Computed values

GePb8C3 (space group P3m1), -0.5% biaxial strain in the (0001) plane by rev-vdW-DF2 -> mean atomic volume 26.3 A^3/atom
SnPtMg2 (space group Cmc21) by MACE-MPA-0 (machine-learned potential) -> mean atomic volume 20.4 A^3/atom
Ti (space group R-3m), -1.6% uniaxial strain along [1-100] by MEAM (force field) -> mean atomic volume 17.5 A^3/atom [expt.: unstrained Ti (P63/mmc): volume = 17.66 Å³/atom (diffraction)]
Ba2NaO6At (space group Fm-3m) by DFT-r2SCAN -> mean atomic volume 15.3 A^3/atom
RuKS3 (space group R-3m) by DFT-r2SCAN -> mean atomic volume 22.9 A^3/atom
Ti4NiAg (space group P4/mmm), +1% biaxial strain in the (110) plane by r2SCAN+rVV10 -> mean atomic volume 15.8 A^3/atom
Ni3Mo (space group Pmmn), -1.2% biaxial strain in the (010) plane by DFT-r2SCAN -> mean atomic volume 11.4 A^3/atom [expt.: unstrained Ni3Mo (Pmmn): volume = 11.90 Å³/atom (diffraction)]
PdS (palladium(II) sulfide) (space group P63/mmc), -1% biaxial strain in the (0001) plane by MACE-MPA-0 (machine-learned potential) -> mean atomic volume 16.6 A^3/atom [expt.: unstrained PdS (P42/m): volume = 17.08 Å³/atom (diffraction)]
Zr2PbBa2O7 (space group I4/mmm), at 10 GPa by DFT-r2SCAN -> mean atomic volume 14.9 A^3/atom
CuNa2AsO4 (space group P1) by DFT-PBEsol -> mean atomic volume 13.6 A^3/atom
ordered Mg0.2Cd0.4Hg0.4S (space group R3m) by DFT-HSE06 -> mean atomic volume 25.2 A^3/atom
TiBaSb2 (space group Cmcm) by PET-OMAD-S (machine-learned potential) -> mean atomic volume 29.9 A^3/atom